First-principles data

| crystal | space group | observed | method | remark | result |
|---|---|---|---|---|---|
| MoBi2O6 | Cmce | - | r²SCAN | - | band gap pressure coefficient -30.7 meV/GPa; computed derivative of the band gap with respect to ln V 3.21 eV; K 104 GPa |
| ScNaFr2F6 | Fm-3m | - | r²SCAN | - | band gap pressure coefficient -23.8 meV/GPa; computed derivative of the band gap with respect to ln V 0.92 eV; computed hydrostatic deformation potential of the lowest direct gap (dE/d ln V) 1.02 eV; K 38.8 GPa |
| Fe4O4(AsO4)3 | P-43m | - | r2SCAN+U | - | band gap pressure coefficient 11.3 meV/GPa; computed derivative of the band gap with respect to ln V -0.48 eV; computed hydrostatic deformation potential of the lowest direct gap (dE/d ln V) -0.57 eV; slope of ln(magnetic moment) vs. ln(volume) 0.24; K 42.3 GPa |
| sodium hexachloromolybdate(III) | P-31c | - | r2SCAN+U+rVV10 | - | band gap pressure coefficient 4.2 meV/GPa; computed derivative of the band gap with respect to ln V -0.10 eV; computed hydrostatic deformation potential of the lowest direct gap (dE/d ln V) -0.15 eV; slope of ln(magnetic moment) vs. ln(volume) 0.03; K 23.7 GPa |
| V5Cs3O14 | P31m | - | r²SCAN | - | band gap pressure coefficient 22.0 meV/GPa; computed derivative of the band gap with respect to ln V -0.65 eV; computed hydrostatic deformation potential of the lowest direct gap (dE/d ln V) -0.51 eV; K 29.6 GPa |
| C14H6AgN7O3 | Cm | - | r2SCAN+rVV10 | - | band gap pressure coefficient -55.8 meV/GPa; computed derivative of the band gap with respect to ln V 0.81 eV; computed hydrostatic deformation potential of the lowest direct gap (dE/d ln V) 0.83 eV; K 14.5 GPa |
| NiSeO4 | C2/c | - | r2SCAN+U | - | band gap pressure coefficient 60.8 meV/GPa; computed derivative of the band gap with respect to ln V -1.42 eV; computed hydrostatic deformation potential of the lowest direct gap (dE/d ln V) -2.10 eV; slope of ln(magnetic moment) vs. ln(volume) 0.09; K 23.3 GPa |
| IrSr3O6 | R-3 | - | r²SCAN | - | band gap pressure coefficient -10.6 meV/GPa; computed derivative of the band gap with respect to ln V 1.05 eV; computed hydrostatic deformation potential of the lowest direct gap (dE/d ln V) 0.49 eV; slope of ln(magnetic moment) vs. ln(volume) 0.08; K 99.5 GPa |
| C24H32CuN4O6 | P-1 | - | r2SCAN+rVV10 | - | band gap pressure coefficient 2.4 meV/GPa; computed derivative of the band gap with respect to ln V -0.03 eV; computed hydrostatic deformation potential of the lowest direct gap (dE/d ln V) -0.43 eV; K 13.7 GPa |
| strontium metasilicate | P212121 | SrSiO3 (Pm-3m): bulk modulus 211 GPa (diamond-anvil cell P-V data) | r²SCAN | - | band gap pressure coefficient 82.6 meV/GPa; computed derivative of the band gap with respect to ln V -5.30 eV; computed hydrostatic deformation potential of the lowest direct gap (dE/d ln V) -6.08 eV; K 64.2 GPa |
| C17H19ClN2O3 | C2 | - | r2SCAN+rVV10 | - | band gap pressure coefficient -10.2 meV/GPa; computed derivative of the band gap with respect to ln V 0.17 eV; computed hydrostatic deformation potential of the lowest direct gap (dE/d ln V) -0.17 eV; K 16.1 GPa |
| ScI3 | R-3 | - | r2SCAN+rVV10 | - | band gap pressure coefficient -220 meV/GPa; computed derivative of the band gap with respect to ln V 3.10 eV; computed hydrostatic deformation potential of the lowest direct gap (dE/d ln V) 1.05 eV; K 14.1 GPa |
| potassium neodymium tungstate | C2/m | - | r²SCAN | 4f levels left out | band gap pressure coefficient 10.6 meV/GPa; computed derivative of the band gap with respect to ln V -1.05 eV; computed hydrostatic deformation potential of the lowest direct gap (dE/d ln V) -1.06 eV; K 98.4 GPa |
| double perovskite OsPr2LiO6 | - | - | r²SCAN | 4f levels left out; 4f moments left out | band gap pressure coefficient -18.5 meV/GPa; computed derivative of the band gap with respect to ln V 2.10 eV; computed hydrostatic deformation potential of the lowest direct gap (dE/d ln V) 2.10 eV; slope of ln(magnetic moment) vs. ln(volume) 0.14; K 114 GPa |
| CuNb2O6 | C2 | - | r²SCAN | - | band gap pressure coefficient -7.0 meV/GPa; computed derivative of the band gap with respect to ln V 1.30 eV; slope of ln(magnetic moment) vs. ln(volume) 0.06; K 187 GPa |
| ScAuO2 | P63/mmc | - | r²SCAN | - | band gap pressure coefficient -8.2 meV/GPa; computed derivative of the band gap with respect to ln V 1.17 eV; computed hydrostatic deformation potential of the lowest direct gap (dE/d ln V) 2.65 eV; K 142 GPa |
| C15H12S4 | P21212 | - | r2SCAN+rVV10 | - | band gap pressure coefficient -90.1 meV/GPa; computed derivative of the band gap with respect to ln V 1.05 eV; computed hydrostatic deformation potential of the lowest direct gap (dE/d ln V) 0.52 eV; K 11.7 GPa |
| SrNi(SeO4)2 | R-3 | - | r2SCAN+U | - | band gap pressure coefficient 5.6 meV/GPa; computed derivative of the band gap with respect to ln V -0.33 eV; computed hydrostatic deformation potential of the lowest direct gap (dE/d ln V) -0.63 eV; slope of ln(magnetic moment) vs. ln(volume) -0.01; K 58.7 GPa |
| Ag3Ca2AsO6 | C2/m | - | r²SCAN | - | band gap pressure coefficient 20.5 meV/GPa; computed derivative of the band gap with respect to ln V -2.08 eV; computed hydrostatic deformation potential of the lowest direct gap (dE/d ln V) -1.61 eV; K 101 GPa |
| WMnSr2O6 | P21/c | - | r2SCAN+U | - | band gap pressure coefficient -49.1 meV/GPa; computed derivative of the band gap with respect to ln V 6.84 eV; computed hydrostatic deformation potential of the lowest direct gap (dE/d ln V) 6.81 eV; slope of ln(magnetic moment) vs. ln(volume) 0.11; K 139 GPa |
| V2CaBa2Si4O14 | P1 | - | r2SCAN+U | - | band gap pressure coefficient -8.3 meV/GPa; computed derivative of the band gap with respect to ln V 0.62 eV; computed hydrostatic deformation potential of the lowest direct gap (dE/d ln V) 0.95 eV; slope of ln(magnetic moment) vs. ln(volume) 0.11; K 74.4 GPa |
| Tc2Sr3O7 | I4/mmm | - | r²SCAN | - | band gap pressure coefficient -12.3 meV/GPa; computed derivative of the band gap with respect to ln V 1.93 eV; slope of ln(magnetic moment) vs. ln(volume) 0.53; K 157 GPa |
| Li2ThAs2O8 | P21/c | - | r²SCAN | - | band gap pressure coefficient 32.7 meV/GPa; computed derivative of the band gap with respect to ln V -2.13 eV; computed hydrostatic deformation potential of the lowest direct gap (dE/d ln V) -2.13 eV; K 65.2 GPa |
| Cu2ZnSiS4 | Pmn21 | - | r²SCAN | - | band gap pressure coefficient 57.7 meV/GPa; computed derivative of the band gap with respect to ln V -5.00 eV; computed hydrostatic deformation potential of the lowest direct gap (dE/d ln V) -5.00 eV; K 86.6 GPa |